Computed values

DFT (r2SCAN) gives CuGaCl4 in #82 (-1% biaxial strain in the (001) plane) (remark: without LO-TO splitting) a highest Γ-point phonon frequency of 357 cm^-1. hybrid DFT (HSE06) predicts that CdSnZn2Te4 in I-4 (-1.5% uniaxial strain along [001]) (remark: without LO-TO splitting) has a highest Γ-point phonon frequency of 168 cm^-1. DFT-PBEsol gives RbK2TlCl4 in #10 (remark: without LO-TO splitting) a highest Γ-point phonon frequency of 147 cm^-1. DFT-PBEsol predicts that Na2PdF3Br in #38 (remark: without LO-TO splitting) has a highest Γ-point phonon frequency of 521 cm^-1. When CaS (Fm-3m) is measured, the highest zone-centre phonon is 229 cm⁻¹ (single crystal, infrared reflection). DFT-PBEsol gives CaS in #160 (remark: without LO-TO splitting) a highest Γ-point phonon frequency of 291 cm^-1. DFT (r2SCAN) predicts that Sn2Mo2CGe3 in Pmm2 (remark: doubtful: it relaxed to a cell whose proportions differ from the given one's by over 8%; without LO-TO splitting) has a highest Γ-point phonon frequency of 605 cm^-1. MACE-MPA-0 (machine-learned potential) predicts that SrMgHfPt2 in #119 (remark: without LO-TO splitting) has a highest Γ-point phonon frequency of 262 cm^-1. r2SCAN+D3(BJ) gives Ti2Mo2S5Se3 in #156 (remark: without LO-TO splitting) a highest Γ-point phonon frequency of 446 cm^-1. DFT (r2SCAN) gives Hg2SeTe in R3m (+4.5% biaxial strain in the (11-20) plane) (remark: without LO-TO splitting) a highest Γ-point phonon frequency of 152 cm^-1. MACE-MPA-0+D3(BJ) (machine-learned potential) gives Sr2Au2MgO2Se2 in #139 (remark: without LO-TO splitting) a highest Γ-point phonon frequency of 504 cm^-1. DFT (LDA) predicts that TlSnBr3 in #148 (remark: doubtful: it relaxed to a cell whose proportions differ from the given one's by over 8%; without LO-TO splitting) has a highest Γ-point phonon frequency of 147 cm^-1. DFT-PBEsol gives Ag2GeSeTe in #11 (remark: without LO-TO splitting) a highest Γ-point phonon frequency of 216 cm^-1. DFT (r2SCAN) predicts that Ba2LuVO6 in Fm-3m (remark: without LO-TO splitting) has a highest Γ-point phonon frequency of 770 cm^-1. DFT-PBEsol gives CsInTe2 in #119 (remark: without LO-TO splitting) a highest Γ-point phonon frequency of 181 cm^-1. DFT (r2SCAN) predicts that Hg3STe2 in #36 (remark: without LO-TO splitting) has a highest Γ-point phonon frequency of 249 cm^-1. GFN1-xTB (tight binding) predicts that ZnGa6SiN8 in #111 (remark: without LO-TO splitting) has a highest Γ-point phonon frequency of 650 cm^-1. DFT-PBEsol gives Ti2ZrVGe2 in #115 (-0.5% biaxial strain in the (001) plane) (remark: without LO-TO splitting) a highest Γ-point phonon frequency of 324 cm^-1. DFT-PBEsol gives SrMgZn2Ge2 in #164 (-2.4% biaxial strain in the (0001) plane) (remark: without LO-TO splitting) a highest Γ-point phonon frequency of 244 cm^-1. DFT (LDA) gives CuZnGaSe3 in Cm (remark: without LO-TO splitting) a highest Γ-point phonon frequency of 267 cm^-1. DFT (r2SCAN) gives L12 Au3Ni (remark: without LO-TO splitting) a highest Γ-point phonon frequency of 167 cm^-1. In the lab, BiSbO4 (C2/c) shows a highest zone-centre phonon of 783 cm⁻¹ (powder, Raman). DFT-PBEsol gives BiSbO4 in I41/a (remark: without LO-TO splitting) a highest Γ-point phonon frequency of 679 cm^-1. Measurements on ZnO (P63mc) find a highest zone-centre phonon of 552 cm⁻¹ (the silent B1 mode, at 10 K, by inelastic neutron scattering, on a single crystal). DFT-PBEsol gives ZnO in R3m (remark: without LO-TO splitting) a highest Γ-point phonon frequency of 539 cm^-1. DFT-PBEsol gives WPd3 in #139 (remark: without LO-TO splitting) a highest Γ-point phonon frequency of 230 cm^-1. DFT (r2SCAN) gives KInCl4 in #82 (remark: without LO-TO splitting) a highest Γ-point phonon frequency of 325 cm^-1. DFT (r2SCAN) predicts that ScZrCoZn in #99 (remark: without LO-TO splitting) has a highest Γ-point phonon frequency of 246 cm^-1. PET-OMAD-S (machine-learned potential) predicts that CaYSn2 in #38 (remark: without LO-TO splitting) has a highest Γ-point phonon frequency of 195 cm^-1. DFT (r2SCAN) gives Mg2HgZnTe4 in #160 (remark: without LO-TO splitting) a highest Γ-point phonon frequency of 278 cm^-1. SevenNet-0 (machine-learned potential) predicts that Ta3Mo3Ge2Si in P-62m (remark: without LO-TO splitting) has a highest Γ-point phonon frequency of 334 cm^-1. SevenNet-0 (machine-learned potential) gives CaInFeF6 in #156 (remark: without LO-TO splitting) a highest Γ-point phonon frequency of 464 cm^-1. DFT (r2SCAN) predicts that Mn2CoIn in #216 (-1.5% biaxial strain in the (111) plane, other dimensions held) (remark: not the ground state; without LO-TO splitting) has a highest Γ-point phonon frequency of 264 cm^-1. DFT-PBEsol gives Sc2GaN3 in #139 (+1% biaxial strain in the (001) plane) (remark: without LO-TO splitting) a highest Γ-point phonon frequency of 661 cm^-1. PET-OMat-S (machine-learned potential) gives ZrNbSi2 in #11 (remark: without LO-TO splitting) a highest Γ-point phonon frequency of 417 cm^-1.